First-principles data

B19 IrMo, +2% biaxial strain in the (001) plane, other dimensions held | HSEsol+SOC | density of states within about 0.2 eV of the Fermi level: 0.533 states/eV per atom | mean Fermi velocity: 6.212 10⁵ m/s | energy relative to the unstrained cell: 30.66 meV/atom | mean in-plane stress, positive in tension: 16.38 GPa
Ba₄LuO₁₀Y₃ [Cm], -2% biaxial strain in the (010) plane | GGA-PBEsol | static permittivity: 17.5
bixbyite In2O3 [Ia-3], -1.2% biaxial strain in the (001) plane | evGW0@PBEsol | computed smallest direct gap: 1.952 eV; vs experimental value: unstrained In2O3 (cubic, Ia-3): band gap 2.8 eV (direct)
O₉Pb₃Sc₄ [R3̄], on the lattice of Ba3Sc4O9 | GGA-PBEsol | lowest optical phonon at the zone centre (negative if imaginary): -127.5 cm⁻¹
α-trisilicon tetranitride, +4.5% shear strain between [0001] and [11-20] | CAM-B3LYP | computed band gap: 9.38 eV; vs experimental value: unstrained Si3N4 (P31c): optical gap 5.6 eV (powder, diffuse reflectance edge)
Fe2Co3Ge [P-3m1], -3% uniaxial strain along [0001], other dimensions held | r²SCAN | density of states within about 0.2 eV of the Fermi level: 0.269 states/eV per atom | spin polarisation near the Fermi level: 7.93 % | largest spin moment on one atom: 3.122 μB | energy relative to the unstrained cell: 13.91 meV/atom | uniaxial stress, positive in tension: -13.37 GPa
scandium monosilicide [Cmcm], on the lattice of YSi | r²SCAN (remark: without LO-TO splitting) | top optical phonon: 290 cm-1
AuMg₂Sr [Cmcm] | HSEsol | lowest optical phonon at the zone centre (negative if imaginary): 52.75 cm⁻¹
BiBr₄CdCl₂In [C2] | HSE | mean distance from Cl to its 2 nearest neighbours: 2.703 Å | mean distance from Br to its 2 nearest neighbours: 2.830 Å
In3AlAsSb3 [Amm2] | HSE12s | computed band gap: 0.41 eV
Mo₂NbSi₆ [C222], +1% biaxial strain in the (001) plane | r2SCAN+rVV10 | density of states within about 0.2 eV of the Fermi level: 0.262 states/eV per atom | energy relative to the unstrained cell: 3.736 meV/atom | mean in-plane stress, positive in tension: 4.221 GPa
AsBe₂P₃Sn₂ [C2], -1.2% biaxial strain in the (001) plane | GGA-PBEsol | volume: 19.8 Å³/atom